With Stillinger-Weber (force field), we obtain for CdHgSTe [Pmm2] (remark: without LO-TO splitting) a highest Γ-point phonon frequency of 348 cm^-1.

With LAK, we obtain for SnRuSr2O6 [P4/mbm, #127] an average DOS within approximately ±0.4 eV of the Fermi level of 0.159 states/eV per atom, a spin polarisation of the electronic states near the Fermi level of -96.59 % and a maximum atom-resolved spin moment of 1.411 μ_B.

With DFT (PBE), we obtain for Sr2LaTaP4 [C2/m] an average DOS within approximately ±0.2 eV of the Fermi level of 0.180 states/eV per atom.

With WC, we obtain for Pd3Ge [Pm-3m, #221] a mean carrier speed at the Fermi energy of 2.490 10⁵ m/s.

Calculations on ordered ScIn0.5Ga0.5O3 [P-6m2, #187] with DFT (PBEsol) (remark: without LO-TO splitting) yield a highest Γ-point phonon frequency of 703 cm^-1.

With AM05, we obtain for ordered ZnTe0.75S0.25 [Cm, #8] a calculated electronic band gap of 0.68 eV.

With revPBE, we obtain for SnPdNiIn [P3m1, #156] a mean atomic volume of 21.4 Å³ per atom.

Calculations on BFO (BiFeO3) [R3m, #160] (at 8 GPa) with DFT (PBEsol) yield a mean atomic volume of 10.9 Å³ per atom. Experiment gives BiFeO3 (R3c) at ambient pressure a volume of 12.48 Å³/atom (diffraction).

Calculations on In2TeSe [R3m] with PBE+D3(BJ) yield a mean atomic volume of 32.1 Å³ per atom.

Calculations on NiAs-type beryllium selenide with GFN1-xTB (tight binding) yield a mean atomic volume of 15.1 Å³ per atom.

Calculations on TiSiC2 [R3m] with SevenNet-0 (machine-learned potential) yield an incompressibility of 191 GPa.

Calculations on Cd3Ni3Te4 [Pm, #6] ((010)-plane biaxial strain: -0.8%) with DFT (PBEsol) yield a mean atomic volume of 21.9 Å³ per atom.

With DFT (PBEsol), we obtain for 15R-SiC [R3m] (-0.5% uniaxial strain along [0001]) an electron effective mass of 0.35 m_e. Measurements on unstrained SiC (15R, R3m) find an electron mass of 1 m_e.

With DFT (PBEsol), we obtain for BaTiNi2Sb2 [R3m] (-2% uniaxial strain along [0001]) an average DOS within approximately ±0.2 eV of the Fermi level of 0.362 states/eV per atom and an E_strain of 2.462 meV per atom.

Calculations on SnGeSi6 [R3m] with DFT (PBE) yield a mean atomic volume of 22.5 Å³ per atom.

Calculations on ordered Zn2Ge0.5Si0.5O4 [I-4, #82] (+3.6% shear deformation between [001] and [100]) with DFT (LDA) yield an E_strain of 2.718 meV per atom and a shearing stress (τ) of 2.167 GPa.